compound & symmetry & system & functional & remark & calculated band gap [eV] & expt. \\
\hline
(010) monoclinic Ti$_{4}$Mo surface & P2$_{1}$/m & 4.4 Å slab & r2SCAN & - & 0.00 & - \\
(10$\bar{1}$0) trigonal Rb$_{2}$LiCrBr$_{6}$ surface & P$\bar{3}$m1 & 18.9 Å slab & HISS & - & 3.58 & - \\
orthorhombic CsBF$_{4}$ (cesium fluoborate) & Pnma & (010) slab, 8.7 Å slab & HISS & - & 9.94 & - \\
VZn3Pt5 & Imm2 & - & PBEsol & - & 0.00 & - \\
Ti4Hf2Ir4Co2AlGa3 & Fmm2 & - & OFR2 & - & 0.00 & - \\
Fe & R-3m & - & HSE06 & - & 0.00 & Fe (Im-3m): band gap = 0 eV (a metal, no gap) \\
(100) tetragonal BaNiSnGe$_{2}$ surface & I4mm & 6.9 Å slab & HSE06 & - & 0.00 & - \\
monoclinic Mg$_{6}$Cd$_{2}$Zn$_{4}$Te$_{3}$S$_{9}$ & Pm & - & HSE06 & - & 1.44 & - \\
rhombohedral MgLa$_{2}$FeS$_{6}$ & R$\bar{3}$ & - & PBEsol & - & 0.00 & - \\
KRbCl4F2 & P4/mmm & - & LDA & - & 2.27 & - \\
ZrSSe & Cmc21 & - & r²SCAN+D3(BJ) & - & 1.00 & ZrSSe (alloy, P-3m1): band gap = 1.32 eV (optical absorption) \\
(10$\bar{1}$1) rhombohedral V$_{3}$Cr$_{2}$Al$_{2}$ surface & R$\bar{3}$m & 14.3 Å slab & PBEsol+DMFT & - & 0.00 & - \\
Ta$_{4}$PtNi & - & (101)-oriented film, roughly 8 angstroms thick & BEEF-vdW & - & 0.00 & - \\
(010) monoclinic MnZnF$_{4}$ surface & P2$_{1}$/c & 7.2 Å slab & PBEsol & not the ground state & 1.37 & - \\
(110) monoclinic La$_{3}$NOS$_{2}$ surface & C2/m & 7.8 Å slab & HSE06 & - & 2.81 & - \\
rock-salt GaN & Fm-3m & (110) surface, 7.5 Å film & PBEsol & - & 0.00 & bulk GaN (hexagonal, P63mc): band gap = 3.44 eV (298 K) \\
(100) tetragonal La$_{3}$Fe$_{2}$B$_{2}$N$_{3}$ surface & I4/mmm & 3.6 Å slab & LDA & - & 0.00 & - \\
Li3CeBi2 & C2/m & - & HISS & - & 0.31 & - \\
(100) tetragonal Mn$_{2}$Fe$_{5}$Co surface & I4mm & 9.8 Å slab & HSE06 & - & 0.00 & - \\
(100) tetragonal In$_{3}$BiTe$_{4}$ surface & I4/mmm & 12.5 Å slab & HSE06 & - & 0.00 & - \\
orthorhombic Pb$_{3}$Mg$_{2}$Se$_{2}$Te$_{3}$ & Immm & - & HSE06 & - & 1.40 & - \\
LiCuIn4P2S4 & Pmn21 & - & r2SCAN & - & 0.54 & - \\
W2CoPt & I4/mmm & (100) surface, 9.4 Å film & HSE06 & - & 0.00 & - \\
(100) tetragonal Ti$_{4}$Fe surface & I4/m & 10.6 Å slab & HISS & - & 0.00 & - \\
(010) monoclinic Pd$_{5}$Au$_{2}$Zn$_{2}$ surface & C2/m & 4.0 Å slab & HISS & - & 0.00 & - \\
Ru$_{5}$Rh & - & (100)-oriented film, thickness ≈ 12 Å, indexed as {10-11} in the underlying hexagonal cell & HISS & - & 0.00 & - \\
hexagonal ZrSe$_{2}$ (zirconium(IV) selenide) & P$\bar{6}$m2 & nanosheet, 2L & HSE03 & - & 0.42 & ZrSe2 (P-3m1): band gap = 1.1 eV (film, doped, 1 layer, 300 K, ARPES) \\
(110) tetragonal Y$_{3}$ScAl$_{4}$ surface & P4/mmm & 12.4 Å slab & HSE06 & - & 0.00 & - \\
(100) tetragonal Cr$_{3}$Rh$_{4}$ surface & I4/mmm & 6.6 Å slab & PBEsol & doubtful & 0.00 & - \\
Rb4BeP2 & R-3m & (11-20) surface, 11.5 Å film & r2SCAN & - & 0.83 & - \\
Au2SbTe & R-3m & - & HSE06 & - & 0.00 & - \\
MnIr2Ni6 & P-1 & (100) surface, 8.6 Å film & PBEsol+DMFT & not the ground state & 0.00 & - \\